{"compound": "monoclinic Ge3Pt8Si5", "space_group": "Cm, monoclinic", "system": "As-for-Si substitution (AsSi) (next to 6 Pt and 2 Si), with 6.67% arsenic", "method": "DFT-PBEsol", "DOS within ~0.4 eV of EF [states/eV per atom]": 0.266}
{"compound": "Pd6GeSi2", "space_group": "P3", "system": "Al substituting for Si (site 1 of 2), 1 in 6", "method": "DFT-PBE", "DOS within ~0.4 eV of EF [states/eV per atom]": 0.263}
{"compound": "trigonal NbMo2 intermetallic", "space_group": "P-3m1, trigonal", "system": "Ta-for-Nb substitution (TaNb), with 16.7% tantalum", "method": "DFT (r2SCAN)", "DOS within ~0.4 eV of EF [states/eV per atom]": 0.531}
{"compound": "trigonal CHf3N2", "space_group": "P-3m1, trigonal", "system": "neutral N-site vacancy (VN), calculated in a cell of 24 atoms", "method": "optB88-vdW", "DOS within ~0.4 eV of EF [states/eV per atom]": 0.277}
{"compound": "cubic OPaS", "space_group": "F-43m, cubic", "method": "DFT-PBEsol", "DOS within ~0.4 eV of EF [states/eV per atom]": 1.496}
{"compound": "hexagonal manganese telluride MnTe", "space_group": "P63/mmc, hexagonal", "system": "(11-20) slab, t_film = 4.1 Å", "method": "DFT-PBEsol", "remark": "not the ground state", "DOS within ~0.4 eV of EF [states/eV per atom]": 0.893, "spin polarisation of the electronic states near the Fermi level [%]": 15.80, "largest on-site spin moment [Bohr magnetons]": 3.855}
{"compound": "tetragonal NPTaTi", "space_group": "I-4m2, tetragonal", "method": "DFT (LDA)", "DOS within ~0.4 eV of EF [states/eV per atom]": 0.633}
{"compound": "monoclinic GeSiTi", "space_group": "P2/c, monoclinic", "system": "neutral Si-site vacancy (VSi), calculated in a cell of 24 atoms", "method": "DFT (r2SCAN)", "DOS within ~0.4 eV of EF [states/eV per atom]": 0.476}
{"compound": "trigonal S3Se4Sn4Te", "space_group": "P3m1, trigonal", "method": "r²SCAN+rVV10", "DOS within ~0.4 eV of EF [states/eV per atom]": 0.114}
{"compound": "trigonal MnFeCo intermetallic", "space_group": "P3m1, trigonal", "method": "DFT-PBEsol", "DOS within ~0.4 eV of EF [states/eV per atom]": 1.495, "spin polarisation of the electronic states near the Fermi level [%]": -2.46, "largest on-site spin moment [Bohr magnetons]": 0.618}
{"compound": "tetragonal magnesium zinc selenide MgZnSe2", "space_group": "P4/mmm, tetragonal", "method": "DFT-PBE", "remark": "doubtful", "DOS within ~0.4 eV of EF [states/eV per atom]": 0.128}
{"compound": "trigonal tungsten molybdenum nitride WMo3N4", "space_group": "P-3m1, trigonal", "system": "Sb-for-W substitution (SbW), 1 out of 4", "method": "DFT-PBE", "DOS within ~0.4 eV of EF [states/eV per atom]": 0.381}
{"compound": "monoclinic SSe3TaW", "space_group": "Pm, monoclinic", "system": "As-for-Se substitution (AsSe) (site 5 of 6), with 16.7% arsenic", "method": "r²SCAN+rVV10", "DOS within ~0.4 eV of EF [states/eV per atom]": 0.348}
{"compound": "PdAu", "space_group": "R-3m", "system": "Pt substituting for Pd, under +0.8% of biaxial strain in the (0001) plane ({111} on the underlying cubic axes), 1 in 16", "method": "DFT (r2SCAN)", "DOS within ~0.4 eV of EF [states/eV per atom]": 0.590}
{"compound": "monoclinic tantalum niobium carbide Ta4NbC5", "space_group": "C2/m, monoclinic", "method": "DFT (r2SCAN)", "DOS within ~0.4 eV of EF [states/eV per atom]": 0.310}
{"compound": "hexagonal yttrium manganese germanide YMn6Ge6", "space_group": "P6/mmm, hexagonal", "lab value": "ordered moment = 1.98 μB (for Mn, 2 K, neutron diffraction)", "method": "DFT-PBEsol", "DOS within ~0.4 eV of EF [states/eV per atom]": 0.559, "spin polarisation of the electronic states near the Fermi level [%]": 8.32, "largest on-site spin moment [Bohr magnetons]": 2.011}
{"compound": "Ta2AgCu3", "space_group": "P3m1", "system": "neutral Ta-on-Ag antisite, 24-atom cell", "method": "DFT-PBEsol", "DOS within ~0.4 eV of EF [states/eV per atom]": 0.660}
{"compound": "trigonal BGa3P3Sb", "space_group": "P3m1, trigonal", "system": "neutral antisite P on the Ga sublattice (PGa) (site 2 of 3), calculated in a cell of 32 atoms", "method": "DFT-PBEsol", "DOS within ~0.4 eV of EF [states/eV per atom]": 0.228}
{"compound": "orthorhombic PtSi", "space_group": "Pnma, orthorhombic", "system": "Sn-for-Si substitution (SnSi), with 6.25% tin", "method": "r²SCAN+rVV10", "DOS within ~0.4 eV of EF [states/eV per atom]": 0.231}
{"compound": "rhombohedral C2N3Zr5", "space_group": "R-3m, rhombohedral", "method": "DFT-PBEsol", "DOS within ~0.4 eV of EF [states/eV per atom]": 0.253}
{"compound": "Nb6AlIn", "space_group": "Pm-3", "method": "DFT-PBE", "DOS within ~0.4 eV of EF [states/eV per atom]": 1.289}
{"compound": "cubic iridium phosphide Ir2P", "space_group": "Fm-3m, cubic", "system": "Co-for-Ir substitution (CoIr), 1 out of 16", "method": "DFT-PBE", "DOS within ~0.4 eV of EF [states/eV per atom]": 0.373}
{"compound": "cubic Al7Ga intermetallic", "space_group": "Fm-3m, cubic", "method": "DFT-PBE", "DOS within ~0.4 eV of EF [states/eV per atom]": 0.405, "mixing enthalpy (reference states: Al and Ga, both in space group Fm-3m) [meV per atom]": 15.93}
{"compound": "tetragonal NbRu2Al intermetallic", "space_group": "P4/mmm, tetragonal", "system": "neutral antisite Ru on the Nb sublattice (RuNb), calculated in a cell of 32 atoms", "method": "WC", "DOS within ~0.4 eV of EF [states/eV per atom]": 0.401}
{"compound": "TaPbSe2", "space_group": "P-6m2", "method": "revTPSS", "remark": "doubtful", "DOS within ~0.4 eV of EF [states/eV per atom]": 0.386}
{"compound": "orthorhombic tungsten molybdenum carbide WMoC2", "space_group": "Pmm2, orthorhombic", "system": "P-for-C substitution (PC) (next to 4 Mo and 2 W), with 25% phosphorus", "method": "rSCAN", "DOS within ~0.4 eV of EF [states/eV per atom]": 0.201}
{"compound": "yttrium chloride YCl", "system": "S-for-Cl substitution (SCl) in a sheet, with 25% sulfur", "method": "LDA (VWN)+SOC", "DOS within ~0.4 eV of EF [states/eV per atom]": 0.925}
{"compound": "orthorhombic titanium iridium oxide TiIrO4", "space_group": "Cmmm, orthorhombic", "system": "N-for-O substitution (NO) (next to 2 Ir and 1 Ti), 1 out of 16", "method": "DFT-PBE", "DOS within ~0.4 eV of EF [states/eV per atom]": 0.355}
{"compound": "trigonal CSi3", "space_group": "P3m1, trigonal", "method": "GFN1-xTB (tight binding)", "DOS within ~0.4 eV of EF [states/eV per atom]": 0.089}
{"compound": "trigonal HfS2Te2Zr", "space_group": "P3m1, trigonal", "system": "neutral Hf-site vacancy (VHf), calculated in a cell of 24 atoms", "method": "PBE+D3(BJ)", "DOS within ~0.4 eV of EF [states/eV per atom]": 0.273}
{"compound": "Si6Ge5Sn", "space_group": "P3m1", "system": "Al substituting for Si (site 3 of 6), 5.56% Al", "method": "DFT (LDA)", "DOS within ~0.4 eV of EF [states/eV per atom]": 0.091}
{"compound": "hexagonal manganese nickel phosphide MnNiP", "space_group": "P-62m, hexagonal", "system": "neutral P-site vacancy (VP) (next to 3 Mn and 6 Ni), calculated in a cell of 27 atoms", "method": "DFT (r2SCAN)", "DOS within ~0.4 eV of EF [states/eV per atom]": 0.491, "spin polarisation of the electronic states near the Fermi level [%]": -23.59, "total spin magnetic moment of the cell [Bohr magnetons]": 27.97, "largest on-site spin moment [Bohr magnetons]": 3.416}